r²SCAN+D4 gives the Se_P defect in Al4PAs2Sb in P-42m (1 of 8 replaced) a substitution energy of 0.52 eV.
DFT-LDA predicts that the O_N defect in ordered Sc0.25In0.75N in P-43m (1 of 16 replaced) (remark: doubtful: it includes the strain energy of another functional's geometry) has a substitution energy of -2.44 eV.
In the lab, bulk In0.5Ga0.5Sb (alloy, F-43m) shows a band gap of 0.43 eV. HSE06 hybrid DFT gives a (11-20)-oriented surface of ordered In0.5Ga0.5Sb in P3m1 (8.9 Å thick film) a theoretical band gap of 1.48 eV.
Experiment gives Ta2SrBa3O9 (P-3m1) a = 5.95, c = 7.47 Å (powder). r2SCAN meta-GGA predicts that Ta2SrBa3O9 in P-3m1 has a density of 7.136 g/cm³, a mean distance to the nearest neighbour of 2.186 Å, a lattice constant a of 5.968 Å, a lattice constant c of 7.586 Å and a mean distance from Ta to its 3 nearest neighbours of 1.907 Å.
SevenNet-l3i5 (machine-learned potential) gives the neutral V_Ge defect (next to 1 S and 2 Se) in Ge4S2TeSe in Pm (32-atom cell, μi = μi(pure element)) (remark: doubtful: it includes the strain energy of another functional's geometry) a formation energy of 0.57 eV.
WC gives a (010)-oriented surface of ordered Sn0.5Si0.5O2 in Cmmm (9.7 Å thick film) a theoretical band gap of 1.00 eV.
Measurements on bulk SiO2 (phase not stated) find a band gap of 8.95 eV. HSE06@PBE gives a (001)-oriented surface of moganite (SiO2) (10.3 Å thick film) a theoretical band gap of 3.97 eV.
DFT-LDA predicts that SnZnS2 in R3m has a theoretical band gap of 0.90 eV.